Calculated properties

According to DFT-PBEsol, Ir3Ge (space group I4/mcm) has a density of states within about 0.4 eV of the Fermi level of 0.626 states/eV per atom.
At the HSE03 level, a neutral Pt vacancy in RhPtPdSn (space group Pmmm) (32-atom cell) shows a density of states within about 0.4 eV of the Fermi level of 0.626 states/eV per atom.
According to DFT-HSE06, a neutral Sc-on-Ga antisite (site 1 of 3) in Sc6InGa5 (space group Immm) (24-atom cell) has a density of states within about 0.4 eV of the Fermi level of 0.567 states/eV per atom.
At the DFT-PBEsol level, Pd₃Te₈ (space group R3̄) shows a density of states within about 0.4 eV of the Fermi level of 0.510 states/eV per atom.
According to HSE12, a neutral vacant Zn site (Va(Zn)) in VPd₂Zn (space group P4/mmm) (32 atoms per supercell) has a density of states within about 0.4 eV of the Fermi level of 0.413 states/eV per atom.
At the r2SCAN+D3(BJ)-ATM level, neutral O at an interstitial site (Oᵢ) in sudovikovite (PtSe₂) (27 atoms per supercell) shows a density of states within about 0.4 eV of the Fermi level of 0.139 states/eV per atom.
As measured, MnTe2 (Pa-3) has an ordered moment of 4.28 μB (for Mn, at 4 K). At the DFT-HSE06 level, MnTe2 (space group Cmcm) shows a density of states within about 0.4 eV of the Fermi level of 0.212 states/eV per atom and a largest spin moment on one atom of 4.080 μB.
According to DFT-r2SCAN, an As atom occupying a Ge lattice site (As(Ge)) (next to 1 Ge, 3 Hf and 5 Mo) in Hf₂Mo₃Ge₄ (space group P2₁/c) (site fraction 1/16) has a density of states within about 0.4 eV of the Fermi level of 0.592 states/eV per atom.
At the TASK level, a neutral vacant N site (Vac(N)) in LaSc₂NO₂ (space group P3̄m1) (24 atoms per supercell) shows a density of states within about 0.4 eV of the Fermi level of 0.319 states/eV per atom.
According to optB88-vdW, Sb substituting for Sn in SrMg2SnSi (space group I4mm) (1 in 5) has a density of states within about 0.4 eV of the Fermi level of 0.306 states/eV per atom.
At the optB88-vdW level, monoclinic 1T'-WTe₂ shows a density of states within about 0.4 eV of the Fermi level of 0.263 states/eV per atom.
At the r2SCAN-L level, Cd substituting for Mn (4-fold site) in CuMn5S8 (space group I-4m2) (1 in 10) shows a density of states within about 0.4 eV of the Fermi level of 0.540 states/eV per atom, a spin polarisation near the Fermi level of -65.34 %, a net spin moment of the cell of 13.05 μB and a largest spin moment on one atom of 3.746 μB.
At the DFT-PBEsol level, In₃Al₂N₃As₂ (space group Cm) shows a density of states within about 0.4 eV of the Fermi level of 0.073 states/eV per atom.
According to HISS, Zr₂CrTiMn₂ (space group Cmcm) (remark: doubtful: it relaxed to a cell whose proportions differ from the given one's by over 8%) has a density of states within about 0.4 eV of the Fermi level of 0.461 states/eV per atom.
At the DFT-PBEsol level, Cu₈Li₃Zn₃ (space group C2/m) shows a density of states within about 0.4 eV of the Fermi level of 0.281 states/eV per atom, a shear modulus (Hill average) of 45.93 GPa, a Young's modulus (Hill average) of 120.6 GPa, a highest zone-centre vibration of the computed cell of 452.8 cm⁻¹, an energy of mixing from Cu4Zn3 and Cu4Li3 in the Immm structure of -44.34 meV/atom and a Poisson's ratio (Hill average) of 0.313.
According to DFT-r2SCAN, a neutral vacant As site (Vac(As)) in Nb₆FeAs₂ (space group P31m) (27 atoms per supercell) has a density of states within about 0.4 eV of the Fermi level of 0.670 states/eV per atom.
At the DFT-r2SCAN level, neutral He at an interstitial site (Heᵢ) in RuAgO₄ (space group C2/c) (24 atoms per supercell) shows a density of states within about 0.4 eV of the Fermi level of 0.485 states/eV per atom.
At the DFT-PBEsol level, a Ba atom occupying a K lattice site (Ba(K)) in KCu₄S₃ (space group P4/mmm) (site fraction 1/4) shows a density of states within about 0.4 eV of the Fermi level of 0.417 states/eV per atom.
At the r2SCAN+D3(BJ)-ATM level, a neutral vacant Zn site (Vac(Zn)) in MgCu₂Zn₄ (space group I4/mmm) (28 atoms per supercell) shows a density of states within about 0.4 eV of the Fermi level of 0.279 states/eV per atom.
According to DFT-PBEsol, Zr₄Ni₇PdSb₄ (space group P6̄m2) (near configuration) has a density of states within about 0.4 eV of the Fermi level of 0.605 states/eV per atom and an interaction energy of the pair (negative for attraction) of 0.003 eV.
At the DFT-r2SCAN level, V3Mo3Sn2 (space group R32) shows a density of states within about 0.4 eV of the Fermi level of 0.533 states/eV per atom.
At the DFT-r2SCAN level, MnRe₃Al₂ (space group Amm2) shows a density of states within about 0.4 eV of the Fermi level of 0.519 states/eV per atom and an energy of mixing from Mn2Al and Re2Al in the I4/mmm structure of 30.36 meV/atom.
At the SCAN+rVV10 level, In substituting for Ta in Ba2TaNbO6 (space group Fm-3m) (1 in 4) (remark: doubtful) shows a density of states within about 0.4 eV of the Fermi level of 0.319 states/eV per atom.
At the DFT-PBEsol level, a free-standing 2D crystal of NbMn₂S₆ shows a density of states within about 0.4 eV of the Fermi level of 0.424 states/eV per atom, a spin polarisation near the Fermi level of -36.67 % and a largest spin moment on one atom of 2.190 μB.
At the SOGGA11 level, CuAl₆ (space group I4/mmm) shows a density of states within about 0.4 eV of the Fermi level of 0.357 states/eV per atom.
According to DFT-PBEsol, an Ag atom occupying a Cu lattice site (Ag(Cu)) in UCuAs₂ (space group P4/nmm) (site fraction 1/8) has a density of states within about 0.4 eV of the Fermi level of 1.534 states/eV per atom, a spin polarisation near the Fermi level of 75.36 %, a net spin moment of the cell of 17.5 μB and a largest spin moment on one atom of 1.909 μB.
At the SCAN+rVV10 level, the neutral N self-interstitial (Nᵢ) in HfTi₅V₂N₄ (space group Pm) (36 atoms per supercell) shows a density of states within about 0.4 eV of the Fermi level of 0.516 states/eV per atom.
According to DFT-PBEsol, a neutral vacant Si site (Vac(Si)) (site 4 of 4) in TiNi₃Si₄ (space group Pm) (32 atoms per supercell) has a density of states within about 0.4 eV of the Fermi level of 0.562 states/eV per atom.
According to DFT-PBEsol, a neutral vacant La site (Vac(La)) in L12 LaSn₃ (32 atoms per supercell) has a density of states within about 0.4 eV of the Fermi level of 0.540 states/eV per atom.
At the LAK level, a neutral Y antisite on the Mg site (Y(Mg)) in Mg₃Y (space group Pm3̄m) (32 atoms per supercell) shows a density of states within about 0.4 eV of the Fermi level of 0.672 states/eV per atom.
At the LAK level, D0c Pt₃Al shows a density of states within about 0.4 eV of the Fermi level of 0.476 states/eV per atom.
At the DFT-r2SCAN level, a substitutional Sb dopant (Sb(Nb)) in body-centered cubic Nb (site fraction 1/54) shows a density of states within about 0.4 eV of the Fermi level of 1.270 states/eV per atom.